Computed values

MACE-MPA-0 (machine-learned potential) gives Cu2GaAl2 in P3m1 a volume of 15.0 A^3/atom.
SevenNet-0 (machine-learned potential) gives AuGe2 in Fm-3m a G_VRH of 1.98 GPa, a modulus of elasticity (Hill average) of 5.89 GPa, a stiffness matrix element C11 of 73.35 GPa, a stiffness matrix element C12 of 71.73 GPa, a stiffness matrix element C44 of 3.55 GPa and a Poisson's ratio from the Hill-averaged bulk and shear moduli of 0.486.
PET-OMat-S+D3(BJ) (machine-learned potential) gives W2Mo2SeS7 in Cm (+3% (100) biaxial strain) a strain energy of 24.88 meV/atom and a ⟨σ_∥⟩ (tension positive) of 7.231 GPa.
revPBE+D3(BJ) predicts that Al6N3PAs2 in Cm (under uniaxial strain of -4.5% in the [001] direction) has a calculated band gap of 0.26 eV.
GGA-PBEsol gives a two-dimensional (2D) nanosheet of Nb4Te3SSe4 (remark: doubtful) an E_vac − E_F of 4.92 eV.
PET-MAD-S 1.6 (machine-learned potential) gives B2 NiAl (+0.75% (111) biaxial strain) a volume of 11.9 A^3/atom. When unstrained NiAl (Pm-3m) is measured, the volume is 11.96 Å³/atom (diffraction).
PBE+D3(BJ) predicts that PbZnI4 in P3m1 (-1.2% (0001) biaxial strain) has a cell parameter a of 4.172 angstrom, a c-axis length of 14.11 angstrom, a volumetric mass density of 6.093 g cm⁻³, a mean NN distance of 3.038 angstrom, a shortest Pb nearest-neighbour distance of 3.193 angstrom and a distance from Pb to its farthest first-shell neighbor of 3.194 angstrom.
GGA-PBEsol gives Ba2ZrTiO6 in P4/mmm (at 6 GPa) a volume of 13.2 A^3/atom.